Tl2CrO4 (Pnma): theory against experiment

Density. Calculations give 7.23 g/cm³ with r2SCAN+rVV10 and 6.93 g/cm³ with r²SCAN. Measurements give 6.91 g/cm³.

Volume. Calculations give 17.96 Å³/atom with r²SCAN and 17.22 Å³/atom with r2SCAN+rVV10. Experiment gives 17.91 Å³/atom (diffraction) and 17.92 Å³/atom (diffraction).

Formation energy. Calculations give -1.558 eV/atom with r2SCAN+rVV10 and -1.541 eV/atom with r²SCAN. Experiment gives -225.8 kcal/mol, or -1.399 eV/atom (formation enthalpy, 298 K) and -957 kJ/mol, or -1.42 eV/atom (formation enthalpy, orthorhombic, 298 K).